With G0W0 with spin-orbit coupling, we obtain for As2Se2S [C2/m] a computed band gap of 1.2 eV. Experiment gives As2Se2S (amorphous) an optical gap of 1.94 eV.
Calculations on tetragonal indium(II) telluride [I4/mcm] with r2SCAN+rVV10 yield a bulk modulus B of 25 GPa. Measurements on InTe (I4/mcm) find a bulk modulus of 28.7 GPa (high-pressure diffraction).
Calculations on Ti2B3 [Cmcm] with r²SCAN yield a G of 236 GPa and an elastic modulus (E) of 534 GPa.
With r²SCAN, we obtain for Ba2AgO3 [Immm] a ΔHf of -2.0 eV atom⁻¹.
Calculations on AgIn3As2Se2 [P-4m2] with r2SCAN+rVV10 yield a ΔHf of -0.4 eV atom⁻¹.
Calculations on Sr3Ni2O5 [Immm] with r2SCAN+U yield a G of 76 GPa and an elastic modulus (E) of 189 GPa.
With r2SCAN+U, we obtain for orthorhombic YFO a ΔHf of -2.9 eV atom⁻¹.
Calculations on Zr2TiN [Immm] with PBEsol+DMFT at 600 K with a fixed double counting, paramagnetic yield a computed paramagnetic-phase band gap from dynamical mean-field theory of 0.0 eV, a m*/m_band (DMFT) of 1.08, a coefficient of the T-linear electronic heat capacity per formula unit in DMFT of 7.8 mJ/(mol K²), a largest equal-time local moment ⟨m_z²⟩^(1/2) from dynamical mean-field theory (DMFT) of 1.55 μB and a maximum persistent local moment μ_loc (one Cartesian component, paramagnetic DMFT) of 0.14 μB.